compound & space group & system & functional & remark & result & observed \\
\hline
Ba$_{5}$Rh$_{2}$Au & Fmmm & Ga replacing Au, 1 of 4 replaced & DFT-r2SCAN & - & a-axis lattice constant 11.89 angstrom; b lattice parameter 11.86 angstrom; c-axis length 15.63 angstrom; average distance from the dopant site to its 10 nearest neighbors 3.671 angstrom; ΔV$_{atom}$/V$_{atom}$ 0.555 % & - \\
Ti$_{3}$SeO$_{8}$ & P1 & - & DFT-HSE06 & - & a-axis lattice constant 5.082 angstrom; b lattice parameter 5.329 angstrom; c-axis length 6.277 angstrom & - \\
Zr$_{3}$S$_{2}$Se$_{3}$Te & - & two-dimensional (2D) nanosheet & DFT-HSE06 & - & a-axis lattice constant 3.788 angstrom; b lattice parameter 19.66 angstrom; distance between the outermost atomic planes 3.441 angstrom & - \\
CaZnPH & P6$_{3}$mc & - & DFT-r2SCAN & - & a-axis lattice constant 4.000 angstrom; c-axis length 9.584 angstrom & - \\
LuH3 & P-3c1 & Ba substituting for Lu, 1 in 6 & DFT-r2SCAN & - & a-axis lattice constant 6.320 angstrom; c-axis length 6.651 angstrom; average distance from the dopant site to its 11 nearest neighbors 2.485 angstrom; ΔV$_{atom}$/V$_{atom}$ 11.92 % & - \\
GaAlO$_{3}$ & Cm & - & DFT-r2SCAN & - & a-axis lattice constant 15.95 angstrom; b lattice parameter 3.067 angstrom; c-axis length 6.129 angstrom & - \\
In$_{3}$GaAl$_{2}$N$_{6}$ & R3 & B replacing Ga, 1 of 4 replaced & DFT-r2SCAN & - & a-axis lattice constant 5.715 angstrom; c-axis length 16.32 angstrom; average distance from the dopant site to its 4 nearest neighbors 1.726 angstrom; ΔV$_{atom}$/V$_{atom}$ -2.035 % & - \\
LaInO$_{3}$ & P6$_{3}$/mmc & Ba replacing La, 1 of 6 replaced & DFT-r2SCAN & - & a-axis lattice constant 3.854 angstrom; c-axis length 12.47 angstrom; average distance from the dopant site to its 6 nearest neighbors 2.653 angstrom; ΔV$_{atom}$/V$_{atom}$ 2.114 % & - \\
Al$_{2}$GeTe & I$\bar{4}$2d & - & DFT-r2SCAN & - & a-axis lattice constant 5.981 angstrom; c-axis length 11.96 angstrom & - \\
Ti$_{3}$Fe$_{2}$Cu & P4/mmm & - & DFT-r2SCAN & - & a-axis lattice constant 2.938 angstrom; c-axis length 9.198 angstrom; mass density 6.668 g/cm3; average nearest-neighbor distance ⟨d$_{NN}$⟩ 2.562 angstrom; mean interatomic distance between titanium and its 8 nearest neighbouring atoms 2.583 angstrom & - \\
Ca2Zn3Ge & Pmc21 & - & DFT-r2SCAN & - & a-axis lattice constant 4.398 angstrom; b lattice parameter 7.740 angstrom; c-axis length 7.207 angstrom; mass density 4.723 g/cm3; average nearest-neighbor distance ⟨d$_{NN}$⟩ 2.738 angstrom; minimum atomic pair distance r$_{min}$ 2.564 angstrom & - \\
YInO$_{3}$ & P6$_{3}$cm & Ni replacing In, 1 of 6 replaced & DFT-r2SCAN & - & a-axis lattice constant 6.238 angstrom; c-axis length 12.20 angstrom; average distance from the dopant site to its 5 nearest neighbors 1.975 angstrom; ΔV$_{atom}$/V$_{atom}$ -2.157 % & - \\
Sc$_{3}$VRu$_{4}$ & P4/mmm & La replacing Sc (14-fold site), 1 of 12 replaced & DFT-r2SCAN & - & a-axis lattice constant 3.141 angstrom; c-axis length 12.81 angstrom; average distance from the dopant site to its 14 nearest neighbors 2.988 angstrom; ΔV$_{atom}$/V$_{atom}$ 1.955 % & - \\
CrMn2AuN & P2 & Sb substituting for Au, 1 in 6 & DFT-PBEsol & doubtful & a-axis lattice constant 3.884 angstrom; b lattice parameter 3.849 angstrom; c-axis length 3.892 angstrom; average distance from the dopant site to its 12 nearest neighbors 2.743 angstrom; ΔV$_{atom}$/V$_{atom}$ -0.707 % & - \\
HgZnSn$_{2}$Sb$_{4}$ & I$\bar{4}$ & - & DFT-r2SCAN & - & a-axis lattice constant 6.428 angstrom; c-axis length 12.85 angstrom & - \\
AlB2-type YSi$_{2}$ & - & - & DFT-r2SCAN & - & a-axis lattice constant 4.073 angstrom; c-axis length 3.994 angstrom & a = 3.83, c = 4.14 Å (diffraction) \\
Bi$_{3}$SbSe$_{3}$ & P2$_{1}$/m & As replacing Bi (next to 1 Sb and 5 Se), 1 of 12 replaced & DFT-r2SCAN & - & a-axis lattice constant 8.991 angstrom; b lattice parameter 4.268 angstrom; c-axis length 12.31 angstrom; average distance from the dopant site to its 6 nearest neighbors 2.948 angstrom; ΔV$_{atom}$/V$_{atom}$ 2.175 % & - \\
Co21B6Ge2 & Fm-3m & Pt substituting for Co (next to 12 Co), 1 in 21 & DFT-PBEsol & - & a-axis lattice constant 10.36 angstrom; average distance from the dopant site to its 12 nearest neighbors 2.501 angstrom; ΔV$_{atom}$/V$_{atom}$ 1.591 % & - \\
ScGeO & P4/nmm & Se replacing O, 1 of 8 replaced & DFT-r2SCAN & - & a-axis lattice constant 3.811 angstrom; c-axis length 6.912 angstrom; average distance from the dopant site to its 4 nearest neighbors 2.432 angstrom; ΔV$_{atom}$/V$_{atom}$ 7.043 % & - \\
Zr5C3Sn2 & C2/m & S substituting for C (site 2 of 2), 1 in 9 & DFT-r2SCAN & - & a-axis lattice constant 5.893 angstrom; b lattice parameter 3.402 angstrom; c-axis length 17.48 angstrom; average distance from the dopant site to its 6 nearest neighbors 2.498 angstrom; ΔV$_{atom}$/V$_{atom}$ 1.905 % & - \\
AgCuFe2O4 & P-6m2 & Cd substituting for Ag, 1 in 4 & DFT-r2SCAN & - & a-axis lattice constant 3.026 angstrom; c-axis length 12.00 angstrom; average distance from the dopant site to its 2 nearest neighbors 2.107 angstrom; ΔV$_{atom}$/V$_{atom}$ 0.183 % & - \\
Nb$_{2}$FeRh$_{9}$ & P4/mmm & Pt replacing Fe, 1 of 4 replaced & DFT-PBEsol & - & a-axis lattice constant 3.823 angstrom; c-axis length 11.45 angstrom; average distance from the dopant site to its 12 nearest neighbors 2.702 angstrom; ΔV$_{atom}$/V$_{atom}$ 0.475 % & - \\
GeSb2Te4 & R-3m & I substituting for Te (next to 3 Ge and 3 Te), 1 in 16 & DFT-PBEsol & - & a-axis lattice constant 4.277 angstrom; c-axis length 38.78 angstrom; average distance from the dopant site to its 6 nearest neighbors 3.251 angstrom; ΔV$_{atom}$/V$_{atom}$ 1.346 % & - \\
Sr5S4Se & C2/m & - & DFT-HSE06 & - & a-axis lattice constant 14.27 angstrom; b lattice parameter 4.300 angstrom; c-axis length 10.54 angstrom & - \\
Ru$_{7}$Co & P$\bar{6}$m2 & Fe replacing Ru (site 4 of 4), 14.3% Fe-doped & DFT-PBEsol & - & a-axis lattice constant 2.665 angstrom; c-axis length 16.55 angstrom; average distance from the dopant site to its 12 nearest neighbors 2.573 angstrom; ΔV$_{atom}$/V$_{atom}$ -2.138 % & - \\
BaTiBi$_{3}$ & P6$_{3}$/mmc & Rb replacing Ba, 1 of 6 replaced & DFT-r2SCAN & - & a-axis lattice constant 7.615 angstrom; c-axis length 6.383 angstrom; average distance from the dopant site to its 12 nearest neighbors 3.807 angstrom; ΔV$_{atom}$/V$_{atom}$ 0.050 % & - \\
W & Im$\bar{3}$m & - & DFT-r2SCAN & - & a-axis lattice constant 3.168 angstrom; mass density 19.20 g/cm3; average nearest-neighbor distance ⟨d$_{NN}$⟩ 2.744 angstrom; mean interatomic distance between tungsten and its 8 nearest neighbouring atoms 2.744 angstrom & a = 3.165 Å (α, bcc, 298 K), density 19.3 g/cm³ (bcc, wire) \\
V3Mo2Al & P4/mmm & - & DFT-r2SCAN & - & a-axis lattice constant 3.115 angstrom; c-axis length 8.869 angstrom; mass density 7.173 g/cm3; average nearest-neighbor distance ⟨d$_{NN}$⟩ 2.623 angstrom; mean interatomic distance between molybdenum and its 8 nearest neighbouring atoms 2.640 angstrom & - \\
IrIn$_{6}$Se$_{2}$S & P1 & Sn replacing In (site 6 of 6), 3.33% Sn-doped & DFT-PBEsol & - & a-axis lattice constant 6.531 angstrom; b lattice parameter 6.729 angstrom; c-axis length 7.655 angstrom; average distance from the dopant site to its 4 nearest neighbors 2.640 angstrom; ΔV$_{atom}$/V$_{atom}$ 0.515 % & - \\
stannite Cu2CdSnS4 & I-42m & Hg substituting for Cu, 1 in 8 & DFT-r2SCAN & - & a-axis lattice constant 5.645 angstrom; c-axis length 11.01 angstrom; average distance from the dopant site to its 4 nearest neighbors 2.563 angstrom; ΔV$_{atom}$/V$_{atom}$ 3.450 % & - \\
Mg3Rh2PdIn3 & P-62m & Ag substituting for Rh, 1 in 6 & DFT-r2SCAN & - & a-axis lattice constant 7.661 angstrom; c-axis length 3.179 angstrom; average distance from the dopant site to its 11 nearest neighbors 2.954 angstrom; ΔV$_{atom}$/V$_{atom}$ 1.516 % & - \\
InS & Pnnm & Zn replacing S, 1 of 16 replaced & DFT-r2SCAN & - & a-axis lattice constant 3.948 angstrom; b lattice parameter 11.61 angstrom; c-axis length 3.943 angstrom; average distance from the dopant site to its 3 nearest neighbors 2.749 angstrom; ΔV$_{atom}$/V$_{atom}$ -9.002 % & - \\